Computed values

We ran r2SCAN on AlFe5 [Cmmm] and found that its formation energy is -0.1 eV atom⁻¹.
We ran r²SCAN+U+rVV10 on PdFeBi2O6 [P-1] and found that its formation energy is -1.2 eV atom⁻¹.
We ran r²SCAN+rVV10 on MgTe [I41md] and found that its formation energy is -0.6 eV atom⁻¹. When MgTe (P63mc) is measured, the formation enthalpy is -208 kJ/mol (powder, tabulated experimental enthalpy).
We ran r²SCAN+U on Ni2Ba2O5 [R32] and found that its formation energy is -1.8 eV atom⁻¹.
We ran r²SCAN+U on Ti2O3 [C2/c] and found that its formation energy is -3.1 eV atom⁻¹. Experimentally, Ti2O3 (trigonal, R-3c) has a formation enthalpy of -1521 kJ/mol, or -3.153 eV/atom (298 K).
We ran r2SCAN on MnO2 [P-31m] and found that its formation energy is -1.9 eV atom⁻¹. Experiment gives MnO2 (pyrolusite, P42/mnm) a formation enthalpy of -520.9 kJ/mol (298 K).
When CoCuF3 [P21/m] is calculated with r²SCAN+U, the formation energy is -1.9 eV atom⁻¹.
When HfMnLaO5 [Pc] is calculated with r²SCAN+U, the formation energy is -3.3 eV atom⁻¹.
We ran r2SCAN on CaAg2HfO4 [C2/c] and found that its formation energy is -2.3 eV atom⁻¹.
When Mn2MoC2 [Cmcm] is calculated with r2SCAN, the formation energy is 0.0 eV atom⁻¹.
When Fe2Ta4O13 [C2/c] is calculated with r2SCAN, the formation energy is -2.7 eV atom⁻¹.
We ran r2SCAN on YLi [P-3m1] and found that its formation energy is 0.1 eV atom⁻¹.
When MnPd5As [P4/mmm] is calculated with r2SCAN, the formation energy is -0.4 eV atom⁻¹.
When Sn3Hf [Pmma] is calculated with r2SCAN, the formation energy is -0.1 eV atom⁻¹.
We ran r²SCAN+rVV10 on ZrPt2Se4 [R-3m] and found that its formation energy is -0.8 eV atom⁻¹.
We ran r²SCAN+rVV10 on Co5Al2Te3 [P-3m1] and found that its formation energy is -0.3 eV atom⁻¹.